Calculated properties

DFT-r2SCAN gives K2Tl2Se3S (space group Fmm2) a directionally averaged hole effective mass (harmonic mean) of 0.904 m_0, a highest Γ-point phonon frequency of the simulation cell of 261.5 1/cm and a mixing energy relative to KTlSe2 and KTlS2 in the I4/mcm structure of 3.600 meV/atom. PET-MAD-S 1.6 (machine-learned potential) predicts that InB3N2Sb2 (space group P-4m2) has a lowest zone-centre optic mode frequency (negative when imaginary) of -504.3 1/cm. EAM (force field) predicts that β-wolfram (uniaxial [110] strain of +1%, laterally clamped) has a lowest zone-centre optic mode frequency (negative when imaginary) of 93.94 1/cm. DFT-PBEsol predicts that TaN (space group P-62m) (-0.8% biaxial strain in the (0001) plane) has a DOS within ~0.2 eV of E_F of 0.096 states/eV per atom, an energy difference ΔE with respect to the unstrained lattice of 3.231 meV/atom and an avg. in-plane stress (+ = tension) of -5.811 GPa. DFT-PBEsol predicts that aluminium tetraoxycarbide (space group Cmc2_1) (+2.25% [001] uniaxial strain) has an average volume per atom of 12.6 Å3/atom. When unstrained Al4CO4 (Cmc21) is measured, the volume is 12.46 Å³/atom (diffraction). N12 predicts that ZrAlZn (space group I4mm) has a ΔE_f of -0.26 eV per atom. vdW-DF-cx predicts that LaIr (space group Cmcm) has a DOS within ~0.2 eV of E_F of 0.282 states/eV per atom and an average v_F of 2.954 10⁵ m/s. BEEF-vdW predicts that rhombohedral barium titanium oxide (space group R3m) (+0.75% [11-20] uniaxial strain) has an average volume per atom of 13.6 Å3/atom. In the lab, unstrained BaTiO3 (R3m) shows a volume of 12.84 Å³/atom (diffraction). MACE-MPA-0 (machine-learned potential) gives Cd3In2GaBi3S3 (space group Cm) a compression modulus of 41 GPa. DFT-r2SCAN gives Ba2S3 (space group Cmc2_1) a highest Γ-point phonon frequency of the simulation cell of 431.7 1/cm. SevenNet-0 (machine-learned potential) gives A15 V3Ir (+1.5% [001] uniaxial strain) (remark: without LO-TO splitting) a highest optical phonon frequency at Γ of 188 1/cm. DFT-HSE06 predicts that La3BiO3 (space group C2/m) has a cell parameter a of 13.92 angstrom, a unit cell dimension b of 4.140 angstrom, a unit-cell edge length c of 12.39 angstrom, a calculated density of 7.141 g/cm³, a mean nearest-neighbour distance of 2.501 angstrom and a β (conventional cell) of 118.7 deg. DFT-PBEsol gives CoAuIn4 (space group P4/mmm) an average volume per atom of 21.0 Å3/atom. DFT-r2SCAN gives BaAu2SnSe4 (space group I222) a calculated density of 6.726 g/cm³, a mean nearest-neighbour distance of 2.584 angstrom, a cell parameter a of 6.850 angstrom, a unit cell dimension b of 8.212 angstrom, a unit-cell edge length c of 8.478 angstrom and a ⟨d⟩ from the Sn site to its 4 NNs of 2.565 angstrom. PBEsol+DMFT gives Co2Ga2Ge (space group P-3m1) a largest long-lived d-shell local moment in the paramagnetic state of 0.134 μB, a highest instantaneous on-site magnetic moment of the d electrons of 1.363 μB and a mass enhancement factor of 1.341. DFT-PBEsol gives Mn2FeSn (space group F-43m) (remark: doubtful) a ΔE_f of 0.08 eV per atom. WC predicts that LaCoSn5 (space group P4/mmm) has a DOS within ~0.2 eV of E_F of 0.588 states/eV per atom. HISS predicts that WMoSe3Te (space group P3m1) has a calculated band-gap energy of 0.91 eV. HISS+SOC predicts that La6LuScO2 (space group Fm-3m) (+1% biaxial strain parallel to (001), zero out-of-plane strain) has a DOS within ~0.2 eV of E_F of 0.665 states/eV per atom, an energy difference ΔE with respect to the unstrained lattice of 2.136 meV/atom and an avg. in-plane stress (+ = tension) of 1.229 GPa. r2SCAN+D3(BJ) gives BaPtTeO6 (space group P312) a calculated minimum direct energy gap of 2.683 eV. DFT-r2SCAN gives Cs2SnF3Br (space group I4mm) a mean electronic dielectric constant ε_∞ of 2.621, a polarization-averaged long-wavelength refractive index of 1.619 and a signed birefringence (n_ε − n_ω) of -0.069. DFT-r2SCAN predicts that MgPb3SnS5 (space group R3m) (uniaxial [0001] strain of -3.6%, laterally clamped) (remark: without LO-TO splitting) has a highest optical phonon frequency at Γ of 288 1/cm. DFT-HSE06 gives Ba2AuAs (space group Fm-3m) (on the lattice of Ba2AuSb) a lowest zone-centre optic mode frequency (negative when imaginary) of 42.75 1/cm. DFT-r2SCAN predicts that Li5Br4F (space group R-3m) has a lowest zone-centre optic mode frequency (negative when imaginary) of -178.6 1/cm. vdW-DF-cx predicts that BaCaMg (space group P4/nmm) has a calculated band-gap energy of 0.00 eV. DFT-HSE06 predicts that AgInZrSe3 (space group P2_1/m) has a calculated band-gap energy of 0.99 eV. DFT-HSE06 gives InGaAl2Sb4 (space group P-42m) a calculated band-gap energy of 0.92 eV. SevenNet-l3i5 (machine-learned potential) gives Mg2ScZn6 (space group P6/mmm) a second-order elastic constant C44 of 12.19 GPa, a Poisson's ratio (Hill) of 0.364, a longitudinal sound speed in the polycrystalline material of 4.090 km/s, a transverse acoustic velocity v_T in polycrystalline form of 1.889 km/s and an elastic Debye temperature θ_D of 244.7 K. DFT-r2SCAN gives Au2CdSiS4 (space group Pmn2_1) a m_e* of 0.59 m_0. MACE-MPA-0 (machine-learned potential) predicts that Ba6MgZnSe8 (space group R32) has a second-order elastic constant C44 of 16.64 GPa, a Poisson's ratio (Hill) of 0.268, a longitudinal sound speed in the polycrystalline material of 3.576 km/s, a transverse acoustic velocity v_T in polycrystalline form of 2.013 km/s and an elastic Debye temperature θ_D of 206.3 K. DFT-HSE06 predicts that cubic antiperovskite Mg3NSb (in the Mg3NBi lattice) has a calculated minimum direct energy gap of 1.571 eV. As measured, Mg3NSb (Pm-3m) has a smallest direct gap of 1.3 eV (film, 295 K, optical absorption onset). AM05 gives MgZrCo4 (space group F-43m) a magnetic moment of 0.50 μ_B/atom.